Calculated properties

When Ru₇Co (P-6m2) is calculated with DFT (PBEsol), the a is 2.678 angstrom and the lattice parameter c is 16.75 angstrom.
When ThHg3 (P63/mmc) is calculated with r2SCAN meta-GGA, the a is 6.799 angstrom and the lattice parameter c is 4.971 angstrom. Experimentally, it has a = 6.716, c = 4.902 Å (Ni3Sn type).
When Cd substituting for Mg (12-fold site) in BaMg6Al2 (P4/mmm) (1 in 48) is calculated with r2SCAN meta-GGA, the a is 4.823 angstrom, the lattice parameter c is 9.706 angstrom, the average distance from the impurity site to the 12 nearest atoms is 3.190 angstrom and the ΔV/V (per-atom volumes) is -0.302 %.
We ran r2SCAN meta-GGA on Li₇VN₄ (lithium nitridovanadate) (P4₂/nmc) and found that its a is 6.708 angstrom and its lattice parameter c is 4.841 angstrom. When Li7VN4 (P42/nmc) is measured, a = 6.758, c = 4.882 Å (diffraction).
When SnGe2 (I41/amd) is calculated with r2SCAN meta-GGA, the a is 4.224 angstrom and the lattice parameter c is 18.03 angstrom.
We ran DFT (PBEsol) on the Cu_{Ni} defect (site 1 of 4) in Co₂PtNi₉ (P4/mmm) (5.56% Cu-doped) and found that its a is 3.523 angstrom, its lattice parameter c is 10.51 angstrom, its average distance from the impurity site to the 12 nearest atoms is 2.478 angstrom and its ΔV/V (per-atom volumes) is 0.357 %.
When the I_{S} defect (site 3 of 5) in Hf₃S₅Te (P3m1) (1 out of 20) is calculated with r²SCAN+D3(BJ), the a is 3.683 angstrom, the lattice parameter c is 18.50 angstrom, the average distance from the impurity site to the 3 nearest atoms is 2.949 angstrom and the ΔV/V (per-atom volumes) is 2.088 %.
When Sn₃Ge₂Se₁₀ (C2/m) is calculated with r²SCAN+D3(BJ), the a is 13.95 angstrom, the unit-cell parameter b is 3.737 angstrom, the lattice parameter c is 14.35 angstrom, the crystallographic density Dx is 5.732 g/cm^3, the average nearest-neighbor distance ⟨dNN⟩ is 2.618 angstrom and the interaxial angle β in the conventional cell is 91.93 degrees.
We ran r2SCAN meta-GGA on Ga substituting for Si in Rh2AgSi (P4/mmm) (1 in 8) and found that its a is 2.884 angstrom, its lattice parameter c is 6.788 angstrom, its average distance from the impurity site to the 8 nearest atoms is 2.511 angstrom and its ΔV/V (per-atom volumes) is 0.438 %.
When RbCuCl₃ (rubidium copper trichloride) (C2/c) is calculated with DFT (PBEsol), the a is 11.96 angstrom, the unit-cell parameter b is 6.844 angstrom and the lattice parameter c is 12.28 angstrom.
When the Zn_{Ir} defect in IrCo₃Ag₃Cu (P-4m2) (1 out of 4) is calculated with DFT (PBEsol), the a is 3.830 angstrom, the lattice parameter c is 7.289 angstrom, the average distance from the impurity site to the 12 nearest atoms is 2.729 angstrom and the ΔV/V (per-atom volumes) is -0.226 %.
When Ca₃IrO₆ (R-3) is calculated with r2SCAN meta-GGA, the a is 9.404 angstrom, the lattice parameter c is 10.88 angstrom, the crystallographic density Dx is 4.885 g/cm^3, the average nearest-neighbor distance ⟨dNN⟩ is 2.055 angstrom and the average distance from Ca to its 6 nearest neighbors is 2.346 angstrom.
When Yb3Pd4 (R-3) is calculated with DFT (PBEsol), the a is 12.89 angstrom and the lattice parameter c is 5.666 angstrom.
We ran r2SCAN meta-GGA on La substituting for Sc in rock-salt ScS (Fm-3m) (1 in 16) and found that its a is 5.262 angstrom, its average distance from the impurity site to the 6 nearest atoms is 2.769 angstrom and its ΔV/V (per-atom volumes) is 3.064 %.
We ran r2SCAN meta-GGA on the Mg_{Hg} defect in HgZn₂S₂Se (P3m1) (1 out of 4) and found that its a is 3.974 angstrom, its lattice parameter c is 9.825 angstrom, its average distance from the impurity site to the 4 nearest atoms is 2.426 angstrom and its ΔV/V (per-atom volumes) is -1.194 %.
When bcc chromium is calculated with DFT (PBEsol), the a is 2.815 angstrom. As measured, Cr (Im-3m) has a = 2.881 Å (cubic, unreacted Cr layer in SiC/Cr/SiC diffusion bond, X-ray diffraction).
We ran r2SCAN meta-GGA on Ga7P3As3Sb (Imm2) and found that its a is 3.988 angstrom, its unit-cell parameter b is 3.988 angstrom and its lattice parameter c is 39.49 angstrom.
When the Ge_{As} defect in Li₃YAs₂ (C2/m) (1 out of 8) is calculated with r2SCAN meta-GGA, the a is 7.329 angstrom, the unit-cell parameter b is 4.237 angstrom, the lattice parameter c is 6.772 angstrom, the average distance from the impurity site to the 10 nearest atoms is 2.810 angstrom and the ΔV/V (per-atom volumes) is 0.322 %.
When monoclinic copper germanium sulfide is calculated with r2SCAN meta-GGA, the a is 6.420 angstrom, the unit-cell parameter b is 11.21 angstrom, the lattice parameter c is 6.442 angstrom, the crystallographic density Dx is 4.485 g/cm^3, the average nearest-neighbor distance ⟨dNN⟩ is 2.246 angstrom and the interaxial angle β in the conventional cell is 109.0 degrees. Experiment gives Cu2GeS3 (Cc) a = 5.3 Å (on the paper's own axes) and a density of 4.36 g/cm³.
We ran r2SCAN meta-GGA on Cd₂HgSe₃ (R3) and found that its a is 7.536 angstrom and its lattice parameter c is 21.30 angstrom.
We ran r2SCAN meta-GGA on the Cd_{Al} defect (site 1 of 3) in Ca₂Pt₃CuAl₄ (C222) (1 out of 12) and found that its a is 6.122 angstrom, its unit-cell parameter b is 6.140 angstrom, its lattice parameter c is 10.01 angstrom, its average distance from the impurity site to the 4 nearest atoms is 2.699 angstrom and its ΔV/V (per-atom volumes) is 1.396 %.
When a thin film exposing the (110) face of Pd₂AgGa (approximately 8 Å thick) is calculated with DFT (PBEsol), the a is 4.118 angstrom, the unit-cell parameter b is 7.005 angstrom, the average nearest-neighbor distance ⟨dNN⟩ is 2.593 angstrom and the thickness t measured between outermost atomic centres is 6.585 angstrom.
When the Pt_{Pd} defect (next to 8 Ag and 4 Pd) in Pd₄Ag₅ (C2/m) (1 out of 16) is calculated with r2SCAN meta-GGA, the a is 8.906 angstrom, the unit-cell parameter b is 4.030 angstrom, the lattice parameter c is 8.486 angstrom, the average distance from the impurity site to the 12 nearest atoms is 2.829 angstrom and the ΔV/V (per-atom volumes) is 0.018 %.
We ran r2SCAN meta-GGA on Ti₆AlSn (P-3m1) and found that its a is 5.825 angstrom, its lattice parameter c is 9.381 angstrom, its crystallographic density Dx is 5.216 g/cm^3, its average nearest-neighbor distance ⟨dNN⟩ is 2.850 angstrom and its average distance from Sn to its 12 nearest neighbors is 2.915 angstrom.
We ran r²SCAN+rVV10 on HMnCl₃ (P-1) (remark: not the ground state) and found that its a is 3.643 angstrom, its unit-cell parameter b is 7.054 angstrom and its lattice parameter c is 8.644 angstrom.
We ran DFT (PBEsol) on the Mo_{Fe} defect in ScFeC₂ (P4/nmm) (1 out of 8) and found that its a is 3.335 angstrom, its lattice parameter c is 7.285 angstrom, its average distance from the impurity site to the 4 nearest atoms is 2.189 angstrom and its ΔV/V (per-atom volumes) is 2.210 %.
When the Ge_{B} defect in a sheet of AgBSe₂ (1 out of 8) is calculated with HSE06 hybrid DFT, the a is 4.678 angstrom, the unit-cell parameter b is 7.322 angstrom, the thickness t measured between outermost atomic centres is 3.651 angstrom, the average distance from the impurity site to the 3 nearest atoms is 2.383 angstrom and the ΔA_atom/A_atom is 1.861 %.
We ran DFT (PBEsol) on CoNi₂Cu (I-4m2) and found that its a is 3.464 angstrom and its lattice parameter c is 7.076 angstrom.
When the Li_{Mg} defect (next to 6 Ga and 6 Mg) in Mg₂Ga (P-62m) (1 out of 24) is calculated with r2SCAN meta-GGA, the a is 5.436 angstrom, the lattice parameter c is 4.646 angstrom, the average distance from the impurity site to the 12 nearest atoms is 3.065 angstrom and the ΔV/V (per-atom volumes) is -0.634 %.
We ran r2SCAN meta-GGA on the C_{N} defect (site 3 of 4) in Y₃Sc₃In₂N₈ (R-3m) (1 out of 24) and found that its a is 3.345 angstrom, its lattice parameter c is 64.22 angstrom, its average distance from the impurity site to the 6 nearest atoms is 2.343 angstrom and its ΔV/V (per-atom volumes) is 0.518 %.
We ran r2SCAN meta-GGA on Zn substituting for In in U2Co2In (P4/mbm) (16.7% Zn) and found that its a is 7.345 angstrom, its lattice parameter c is 3.249 angstrom, its average distance from the impurity site to the 14 nearest atoms is 3.055 angstrom and its ΔV/V (per-atom volumes) is -1.151 %.
We ran r2SCAN meta-GGA on V substituting for Mn in Mn2Pt9Sn (P4/mmm) (1 in 4) and found that its a is 3.948 angstrom, its lattice parameter c is 11.84 angstrom, its average distance from the impurity site to the 12 nearest atoms is 2.752 angstrom and its ΔV/V (per-atom volumes) is -0.276 %.